r2SCAN gives the ZnBe₄Se₅(120) surface (I4̄) a surface energy of 0.52 J m⁻². r2SCAN gives indium(III) selenide (In₂Se₃) (P6₃mc) a V/N of 26.6 Å³/atom. In the lab, In2Se3 (R-3m) shows a volume of 27.85 Å³/atom (diffraction). r2SCAN predicts that LiGaTi₂O₆ (P3̄1m) (remark: without LO-TO splitting) has a highest phonon wavenumber at q = 0 (without LO–TO splitting) of 738 1/cm. phonons at Γ and the response to a field (r2SCAN) gives AuInSnTe₄ (I4̄) (temperature: 900, bands: hse06, carriers: electrons, doping: 19) an εs (AMSET input) of 15.9 and an effective polar optical phonon energy of 16 meV. r2SCAN predicts that HfTi₅N₆ (C2/m) has an electron-phonon resistivity at 300 K of 23.1 μΩ-cm. r2SCAN gives Cu₇Ni₄Ti₂VO₁₄ (C2/m) an enthalpy of formation of -1.55 eV atom⁻¹. strained cells' stresses (r2SCAN+rVV10) predicts that BiCd₂SbI₄ (P2/m) (temperature: 600, bands: hse06, carriers: electrons, doping: 19) has a longitudinal modulus CL as entered in AMSET of 32 GPa. r2SCAN predicts that monoclinic gadolinium niobate has an enthalpy of formation of -3.41 eV atom⁻¹. r2SCAN predicts that Ba₂Bi₃ (I4̄3d) has a magnetic moment per atom of 0.00 μB per atom. r2SCAN predicts that neodymium nitride (NdN) (P6₃/mmc) has an enthalpy of formation of -1.52 eV atom⁻¹. In experiments on NdN (NaCl type, Fm-3m), the formation enthalpy is -73 kcal/mol. Boltzmann equation in r2SCAN+U gives Ca3Cu2O5 (Immm) (remark: without scattering by spins) a κL,max/κL,min at room temperature from the r²SCAN+U phonon BTE of 1.44, a κ_lat along the lowest-conductivity axis (T = 300 K, BTE, r²SCAN+U) of 6.01 W/(m K) and an average κ_lat (r2SCAN+U, 300 K) of 7.38 W/(m K). PBEsol gives HfZr₂TiReOs₃ (P4mm) a G of 102 GPa and a Young's modulus E of 266 GPa. r2SCAN+rVV10 gives In2VTe4 (P-3m1) (remark: the magnetic order is undecided) a largest atom-resolved magnetic moment of 2.60 Bohr magnetons, a μ0M of 0.00 T and an E(lowest non-FM order) − E(FM) of -1 meV per magnetic atom. AMSET without the carriers' screening of phonons (r2SCAN's bands fitted to HSE06's, with spin-orbit coupling) predicts that copper antimony ditelluride (CuSbTe₂) (Pnma) (temperature: 600, bands: hse06, carriers: holes, doping: 19) has an AMSET-predicted Seebeck coefficient α at nh = 10¹⁹ cm⁻³ and T = 600 K of 433 μV/K, an AMSET power factor S²σ at optimal hole doping at 600 K of 15.0 μW/(cm K²), a p-type PF_max (AMSET, best axis, 600 K) of 29.3 μW/(cm K²), an AMSET peak σS² along the most favorable axis divided by σS² along the least favorable axis at equal p-type doping and 600 K of 3.7 and a p-type zT_max at 600 K for an assumed κ_lat of 0.64. PBEsol predicts that the Ba₅Pd₄S(001) surface (P4₂/mmc) has a surface energy of 0.29 J m⁻². r2SCANh predicts that Ga₂Te (P4₂/ncm) has a V/N of 28.4 Å³/atom. r2SCAN predicts that Ca₂Mg(CO₃)₃ (Cc) has a V/N of 11.5 Å³/atom. r2SCAN predicts that BaIr₂B₂ (Fddd) has a ρ of 11.21 g/cm^3, a decomposition energy ΔEd (compound minus competing phases) of -34 meV/atom, an atomization energy per atom of 6.34 eV atom⁻¹ and a DOS at EF of 0.22 per eV per atom. Boltzmann equation in PET-MAD, on a structure that the potential relaxed and DFT didn't gives SnGeTe2 (R3m) (temperature: 300) a MLIP-BTE fraction of phonon thermal conductivity arising from intermode tunneling at room temperature of 8.67 %, a fractional four-phonon scattering rate Γ4/Γ_tot of heat-carrying phonons at room temperature from the Boltzmann transport equation (BTE) using an ML interatomic potential of 19.5 %, a phonon mean free path at 50% cumulative lattice thermal conductivity at room temperature (BTE, machine-learning potential) of 7.4 nm, a 300 K lattice thermal conductivity (LTC) along a from the Peierls–Boltzmann equation using a machine-learned potential of 1.79 W/(m K), a lattice thermal conductivity κb at room temperature from BTE calculations with an ML potential of 1.79 W/(m K) and a κph ∥ c (300 K, BTE, ML potential) of 1.15 W/(m K). r2SCAN predicts that NaSi₃As (R3m) has a magnetic moment per atom of 0.00 μB per atom. r2SCAN predicts that TaMnCo₆ (Fm3̄m) has a magnetic moment per atom of 1.45 μB per atom. HSE06 gives Ga₂MoO₆ (P4₂/mnm) a calculated energy band gap of 2.00 eV. optB88-vdW gives BiInTe (Pnma) a magnetic moment per atom of 0.00 μB per atom. r2SCAN predicts that the LuBiTe₃(101) surface (Fddd) has a surface energy of 0.25 J m⁻². r2SCAN predicts that NiCu₃Zn₂ (P4/mmm) (spin-orbit: if heavy) has an electrical resistivity of a square nanowire 8 nm wide at room temperature (r2SCAN, with any SOC correction) of 14.4 μΩ-cm. r2SCAN+rVV10 predicts that the ordered Hg₀.₂₅Zn₀.₇₅S(331) surface (P4̄3m) (remark: may be polar) has a surface energy of 0.74 J m⁻². Boltzmann equation in PET-MAD, on a structure that the potential relaxed and DFT didn't gives NaIn₅Te₈ (I4̄m2) (temperature: 300) a mean LTC at room temperature (phonon Boltzmann equation, machine-learned force field) of 0.84 W/(m K), a largest eigenvalue of the κl tensor at room temperature (MLIP + BTE) of 0.95 W/(m K), a phonon thermal conductivity κph in the direction where it is lowest, from the Boltzmann equation with an ML potential at room temperature of 0.60 W/(m K), a ratio of maximum to minimum directional lattice thermal conductivity at room temperature from the Boltzmann transport equation with a machine learning interatomic potential of 1.58, a κL,avg (300 K, isotopically pure, BTE, MLIP) of 0.84 W/(m K) and an average fractional linewidth Γ/ω at room temperature from the phonon BTE with an ML potential of 2.36 %. r2SCAN+rVV10 predicts that the NaThSb₂(010) surface (Pbcm) has an electron work function of 3.87 eV. r2SCAN gives Ca₂Th₃P₄ (R3̄m) a smallest principal value of ħω_p of 1.54 eV, a second-largest principal plasma energy ħω_p as a fraction of the largest of 1, an α_sol (flat surface) of 56 %, a visible light transmission (VLT) at 200 nm film thickness of 1 %, a localized surface plasmon resonance quality factor −ε1/ε2 at 555 nm of 0.00 and a reflectivity R(λ = 555 nm) of 25 %. r2SCAN+rVV10 predicts that ScAl₃(BO₃)₄ (R32) has a ρ of 3.46 g/cm^3, a decomposition energy ΔEd (compound minus competing phases) of 16 meV/atom and an atomization energy per atom of 6.82 eV atom⁻¹. r2SCAN gives CaHgTi₂O₆ (Pmn2₁) a K0 of 132 GPa. r2SCAN+rVV10 predicts that CuAgAsP₃ (P2₁/c) has a K0 of 67 GPa.